Computed values

[r²SCAN] GaSbO4 (space group P2/c, #13): magnetization M = 0.00 μB per atom
[RPA, on RPBE's structures] Mg3B4 (0001) (space group R-3m, #166), sites: 1: hydrogen adsorption energy in the random phase approximation = -0.06 eV, ΔE_ads of CH3 at the RPA level = 0.72 eV, RPA adsorption energy of H relative to that of CH3 = -0.78 eV
[HSE06, as a correction to r²SCAN+rVV10] Ga2AlGe3As3O18 (0001) (space group P312, #149), against: Si: E_vac − E_VBM (HSE06) = 10.50 eV, HSE06 electron affinity = 6.39 eV
[r²SCAN] Li7SrCo10Al12 (space group Amm2, #38) (remark: the magnetic order is undecided): highest magnetic moment on any atom = 0.72 Bohr magnetons, spontaneous magnetization = 0.06 T, magnitude of the spin polarization at the Fermi level = 3 %
[r²SCAN] MoB2O6 (space group P2/c, #13): density ρ = 3.39 g/cc, decomposition energy ΔEd (compound minus competing phases) = 49 meV/atom, cohesive energy of the solid = 6.18 eV atom⁻¹
[r²SCAN] BaCoGa6 (100) (space group P4/mmm, #123): surface energy per unit area = 0.85 J m-2
[r²SCAN] SrCo2GeN (space group Cmcm, #63): formation energy per atom = -0.41 eV atom⁻¹
[r²SCAN+rVV10] Sr8Bi3SbTe2 (space group C2, #5), neutral tellurium vacancy, Te-rich: formation energy E_f = 4.57 eV
[r²SCAN] Mn4ScN5 (space group P3m1, #156): highest magnetic moment on any atom = 3.22 Bohr magnetons, spontaneous magnetization = 0.00 T, magnitude of the spin polarization at the Fermi level = 0.00 %, magnetic energy difference ΔE = E_other − EFM (lowest-energy other order) = -179 meV per magnetic atom
[r²SCAN] CsRb2Bi2Nb3O12 (space group R32, #155): formation energy per atom = -2.28 eV atom⁻¹
[a search for surface states (r²SCAN)] CdZnBe2O4 (space group Pc, #7): calculated total extent of surface states into the band gap = 0.22 eV, calculated extension of filled surface states into the gap from the valence band edge = 0.12 eV, calculated extent of unoccupied surface states into the band gap = 0.10 eV
[r²SCAN+D4] Ag7BiC32N24 (space group Cm, #8): formation energy per atom = 0.53 eV atom⁻¹
[r²SCAN] Rb2Ba3Mo3Re2O20 (space group I-4, #82): compression modulus = 38 GPa
[r²SCAN+rVV10] Tl(IO3)(SeO4) (space group P2_1, #4): mean atomic volume = 14.2 Å³ per atom
[r²SCAN] Co12Ni9Te4 (space group Cmcm, #63): mean atomic volume = 14.3 Å³ per atom
[r²SCAN] Ba18Y11BiMo6O54 (space group P-1): effective electron mass mn* in the direction of lowest mass = 1.73 m0, m*e along the heaviest axis = 9.59 m0, CB to CB+1 separation ΔE at the CBM k-point = 0.14 eV, minimum energy separation to the next conduction band for states near the CBM = 0.00 eV, splitting between the spin-up and spin-down conduction band minima = 0.00 eV, separation ΔE between the top valence band and the next lower band at the hole band edge = 1.54 eV
[r²SCAN] Ag25Bi3O18 (space group P-3, #147): magnetization M = 0.00 μB per atom
[r²SCAN] ZnAs2O4 (space group P4_2/mbc, #135): magnetization M = 0.00 μB per atom
[r²SCAN] CoPt2O (space group C2/m, #12): formation energy per atom = -0.35 eV atom⁻¹
[r²SCAN] TiNiRh2 (space group P63/mmc), (10-12) surface: surface energy per unit area = 2.51 J m-2
[r²SCAN] NdN (space group Fm-3m), no spin: mean atomic volume = 17.1 Å³ per atom; vs expt.: NdN (Fm-3m): volume 16.87 Å³/atom (diffraction)
[r²SCAN] Sr5W3O14 (space group Aea2), (111) surface (remark: may be polar): surface energy per unit area = 0.96 J m-2
[HSE] COS (space group R3m, #160): calculated bandgap = 5.90 eV
[r²SCAN] ScZrGe2 (space group Cmcm): formation energy per atom = -0.86 eV atom⁻¹
[r²SCAN] BaHfTi3N5 (space group Cmcm): shear modulus G = 69 GPa, Young modulus = 180 GPa
[r²SCAN] Ca3Pd4Pb13 (space group Pmma, #51): compression modulus = 51 GPa
[r²SCAN] TiVInC (space group P6_3mc, #186): compression modulus = 141 GPa
[r²SCAN] Ti10NbV17S48 (space group C2/m, #12): mean atomic volume = 18.4 Å³ per atom
[r²SCAN] Hf3Sn2B3 (0001) (space group P-6m2, #187), slab: large: E_ads(H) from r2SCAN = 0.06 eV
[r²SCAN] TiPd3Cu2 (space group P-3m1), (01-11) surface: work function φ = 4.84 eV
[r²SCAN+D4] LaSiC6 (space group Pmmn, #59): density ρ = 4.06 g/cc, decomposition energy ΔEd (compound minus competing phases) = 32 meV/atom, DOS(EF) = 0.23 per eV per atom
[r²SCAN] LiPdAl2 (221) (space group Fm-3m, #225): surface energy per unit area = 1.26 J m-2